Simulation summary

MgCdHg2Se4 (I-42m), +0.8% uniaxial strain along [100] by PBEsol → volume per atom 28.0 A^3/atom
NaLuO2 (P63/mmc), at 4 GPa by r2SCAN → change in cell volume -3.802 %
cubic SnTe by LDA → volume per atom 30.5 A^3/atom [expt.: volume 31.45 Å³/atom (diffraction)]
InAl3N3As (Pm), at 4 GPa by PET-OMAD-S (machine-learned potential) → volume per atom 13.6 A^3/atom
ordered Rb2S0.5Se0.5 (P4/mmm), +1% biaxial strain in the (001) plane, other dimensions held by HSE06 (remark: without LO-TO splitting) → highest phonon wavenumber at q = 0 (without LO–TO splitting) 150 1/cm
YCo4Ga (F-43m), -1% uniaxial strain along [001] by r2SCAN → D_calc 7.771 g/cm³, nearest-neighbor distance averaged over all atoms 2.590 angstrom, smallest first-neighbour distance of cobalt 2.454 angstrom, longest Co bond length in the first coordination shell 2.478 angstrom, ⟨ε_⊥⟩ 0.658 %
Sr2MgBN3 (P4/mmm) by vdW-DF3-opt2 → computed direct band gap 0.857 eV
PrScSi (I4/mmm) by PBEsol+U → net magnetization 0.93 μB per atom
Ti2AgNiAl2 (P-6m2) by LAK → N(E) within ~0.2 eV of E_F 0.902 states/eV per atom
Lu4Pt4AlGa (C2/m) by vdW-DF2 → N(E) within ~0.4 eV of E_F 0.636 states/eV per atom
In2Ga4PAs5 (Pmm2) by HSE06 → longest Ga bond length in the first coordination shell 2.478 angstrom
MgZrCo4 (F-43m) by r2SCAN → D_calc 7.204 g/cm³, nearest-neighbor distance averaged over all atoms 2.562 angstrom, unit-cell edge length a 6.867 angstrom, avg. NN distance at the Co site (6 neighbors) 2.428 angstrom